| compound | space group | functional | volume per atom [Å3/atom] | experiment |
|---|---|---|---|---|
| tetragonal Cr3O2F4 | P42/mnm, No. 136 | PBE | 11.3 | - |
| tetragonal AuNa3O2 | P42/mnm, No. 136 | r²SCAN | 17.7 | volume 17.97 Å³/atom (diffraction) |
| Cs2TaVBr6 | P-3m1 | r2SCAN+U | 32.3 | - |
| monoclinic HgBiS2Cl | C2/m, No. 12 | vdW-DF3-opt2 | 26.7 | - |
| elpasolite LuNaRb2F6 | - | r²SCAN | 16.8 | - |
| La2YZr2Si4 | Pc | r²SCAN | 22.9 | - |
| trigonal Bi7Au2U | P-3m1, No. 164 | r²SCAN | 32.9 | - |
| orthorhombic LiRb2PO4 | Cmc21, No. 36 | r²SCAN | 15.6 | volume 15.45 Å³/atom (296 K, diffraction) |
| LaHg2MoF6 | Fm-3m | r2SCAN+U | 17.9 | - |
| Co3O2(BO3) | P2/m | r2SCAN+U | 9.4 | Co3O2(BO3) (Pbam): volume 9.17 Å³/atom (diffraction) |
| rhombohedral Na6Sb7S13 | R-3, No. 148 | r2SCAN+rVV10 | 23.0 | - |
| Cs2PbF6 | P-3m1 | r2SCAN+rVV10 | 19.1 | - |